| Crystal | Space group | System | Functional | Remark | Result | experiment |
|---|---|---|---|---|---|---|
| (010)-oriented TlGeI3 surface | #62 | 4.3 Å slab | DFT-HSE06 | - | surface energy per unit area 0.1 J/m^2 | - |
| Sc4Au3Sn | R-3m | - | DFT-HSE06 | - | average DOS within approximately ±0.2 eV of the Fermi level 0.380 states/eV per atom | - |
| Sr2RhCoSi2 | #115 | - | DFT-r2SCAN | - | lattice constant a 3.983 angstrom; c lattice constant 9.076 angstrom | - |
| NaMg2AlS4 | I-42m | - | DFT-HSE06 | - | effective mass of electrons 0.28 m₀ | - |
| LaCr2P2 | #139 | - | DFT-r2SCAN | doubtful | lowest optical-branch frequency at the BZ center (negative for an imaginary mode) 106.8 1/cm | - |
| CsCl-type rhodium aluminide | - | - | WC | - | average DOS within approximately ±0.4 eV of the Fermi level 0.336 states/eV per atom | - |
| (11-20)-oriented Li2Ba2PSb surface | #187 | 4.7 Å slab | DFT-HSE06 | - | average nearest-neighbor distance 2.708 angstrom; film thickness t from the outermost nuclear positions 2.573 angstrom; shortest interatomic contact 2.424 angstrom | - |
| (100)-oriented Gd2B3C2 surface | #65 | 8.5 Å slab | DFT-PBEsol | - | vacuum work function 3.7 eV | - |
| (10-10)-oriented Mg3Y3Ir2Au surface | #189 | 12.7 Å slab | r²SCAN+SOC | - | average DOS within approximately ±0.2 eV of the Fermi level 0.586 states/eV per atom | - |
| KBaVF6 | P3m1 | neutral Cu interstitial, 27-atom cell, from the pure elements | WC | doubtful: it includes the strain energy of another functional's geometry | formation energy 3.3 eV | - |
| ErGa | #63 | - | SCAN+rVV10 | - | average DOS within approximately ±0.2 eV of the Fermi level 1.021 states/eV per atom; average Fermi velocity 2.123 10⁵ m/s; spin polarization P close to the Fermi level -24.38 %; largest atomic spin magnetic moment 3.156 Bohr magnetons | ordered moment = 8.7 μB (for Er, 3 K, high-resolution neutron powder diffraction) |
| diiron silicide | #164 | indium replacing silicon (In(Si)), 1/12 substitution | DFT-r2SCAN | doubtful | average DOS within approximately ±0.4 eV of the Fermi level 0.546 states/eV per atom; spin polarization P close to the Fermi level -6.45 %; total magnetic moment per cell 36.6 Bohr magnetons; largest atomic spin magnetic moment 2.769 Bohr magnetons | - |
| Ba3SrMg4Ag4 | Amm2 | - | PET-OMat-S (machine-learned potential) | - | formation energy -0.2 eV/atom | - |
| ZrTa2Ir2Ga2 | #166 | - | OFR2 | - | computed VBM–CBM gap 0.0 eV | - |
| Ti5Ta | #189 | molybdenum replacing tantalum (Mo(Ta)), 1/6 substitution | SevenNet-l3i5 (machine-learned potential) | - | substitution energy -0.6 eV | - |
| indium antimonide | - | slab model of the (110) surface, ≈8 Å thick, Sb → P substitution at the outermost Sb sites | DFT-PBEsol | - | vacuum work function 4.8 eV | - |
| VWGeSi3 | #99 | arsenic replacing germanium (As(Ge)), 1/4 substitution | SOGGA | - | average DOS within approximately ±0.4 eV of the Fermi level 0.302 states/eV per atom | - |
| (100)-oriented BaH2TeO2F4 surface | #31 | 12.3 Å slab | DFT-HSE06 | - | computed VBM–CBM gap 6.4 eV | bulk BaH2TeO2F4 (Pmn21): optical gap = 5.9 eV |
| (100)-oriented Ga5P4As surface | #119 | 5.8 Å slab | DFT-HSE06 | - | computed VBM–CBM gap 1.0 eV | bulk GaP0.8As0.2 (alloy, F-43m): band gap = 2.06 eV (polycrystal, indirect, photovoltaic and luminescence) |
| LaIrAl | - | (010) film, about 8 Å thick (on the ordered crystal's own axes) | DFT-HSE06 | - | average DOS within approximately ±0.2 eV of the Fermi level 0.508 states/eV per atom | - |
| 4H-silicon carbide | - | silver replacing silicon (Ag(Si)) (site 1 of 2), doped with 2.78% silver | DFT-HSE06 | doubtful: the moment doesn't fit the electron count, so bands are partly filled on this k-mesh | computed max. energy gap near EF 1.431 eV; computed E_gap (HOMO-LUMO) 0.000 eV; total magnetic moment per cell 1.5 Bohr magnetons; largest atomic spin magnetic moment 0.245 Bohr magnetons | undoped SiC (4H, P63mc): band gap = 3.26 eV (below 5 K) |
| niobium tetratelluride | #15 | iron replacing niobium (Fe(Nb)), 1/6 substitution | DFT-r2SCAN | doubtful: the moment doesn't fit the electron count, so bands are partly filled on this k-mesh | total magnetic moment per cell 3.856 Bohr magnetons; largest atomic spin magnetic moment 3.283 Bohr magnetons | - |
| Mg2Pd3AuZn10 | #8 | - | PET-MAD-S 1.6 (machine-learned potential) | - | bulk modulus 87 GPa | - |
| B1 silver chloride | - | - | DFT-PBEsol | - | formation energy -0.4 eV/atom | formation enthalpy = -0.6587 eV/atom (chlorargyrite, 298.15 K) |